{"compound": "Ga5Ni6Mn", "space_group": "Cmmm", "method": "DFT-r2SCAN", "K_0 [GPa]": 171}
{"compound": "xenotime yttrium(III) phosphate", "lab value": "bulk modulus = 149 GPa (zircon, 300 K, synchrotron powder XRD)", "method": "DFT-r2SCAN", "K_0 [GPa]": 149}
{"compound": "C16H14O6Zn", "space_group": "P2_1", "method": "r2SCAN+rVV10", "K_0 [GPa]": 20}
{"compound": "GaAuAg2Y4", "space_group": "R-3m", "method": "DFT-r2SCAN", "K_0 [GPa]": 78}
{"compound": "AlZn2LaSi", "space_group": "Imm2", "method": "DFT-r2SCAN", "K_0 [GPa]": 85}
{"compound": "NiMgSc2", "space_group": "P4/mmm", "method": "DFT-r2SCAN", "K_0 [GPa]": 66}
{"compound": "MoCrGaO6", "space_group": "P4_2nm", "method": "r2SCAN+U", "K_0 [GPa]": 222}
{"compound": "Ga5Ir2La", "space_group": "Immm", "method": "DFT-r2SCAN", "K_0 [GPa]": 99}
{"compound": "Cu2Pd5Nb", "space_group": "I4/mmm", "method": "DFT-r2SCAN", "K_0 [GPa]": 191}
{"compound": "CaLa2In2", "space_group": "P4/mbm", "method": "DFT-r2SCAN", "K_0 [GPa]": 44}
{"compound": "BaZn2", "space_group": "C2/c", "method": "DFT-r2SCAN", "K_0 [GPa]": 31}
{"compound": "PdNiV", "space_group": "Imm2", "method": "DFT-r2SCAN", "K_0 [GPa]": 204}
{"compound": "Sn2CuMg3Y3", "space_group": "P-62m", "method": "DFT-r2SCAN", "K_0 [GPa]": 65}
{"compound": "Co2Ga3", "space_group": "P-3m1", "method": "DFT-r2SCAN", "K_0 [GPa]": 141}
{"compound": "Nb3GeC", "space_group": "Cmcm", "method": "DFT-r2SCAN", "K_0 [GPa]": 220}
{"compound": "BaMgAgAu", "space_group": "R3m", "method": "DFT-r2SCAN", "K_0 [GPa]": 41}
{"compound": "AlTi6Si", "space_group": "P-6m2", "method": "DFT-r2SCAN", "K_0 [GPa]": 130}
{"compound": "Ir2AlO6", "space_group": "P321", "method": "DFT-r2SCAN", "K_0 [GPa]": 262}
{"compound": "CrAlPt2O8", "space_group": "Immm", "method": "DFT-r2SCAN", "K_0 [GPa]": 251}
{"compound": "Ca2PI", "space_group": "R-3m", "method": "r2SCAN+rVV10", "K_0 [GPa]": 38}
{"compound": "AlIrCoHf", "space_group": "F-43m", "method": "DFT-r2SCAN", "K_0 [GPa]": 198}
{"compound": "Ca2ZrPd9", "space_group": "P4/mmm", "method": "DFT-r2SCAN", "K_0 [GPa]": 126}
{"compound": "AlFeTa4", "space_group": "P4/mcc", "method": "DFT-r2SCAN", "K_0 [GPa]": 193}
{"compound": "InZn3Zr4", "space_group": "P4/mmm", "method": "DFT-r2SCAN", "K_0 [GPa]": 109}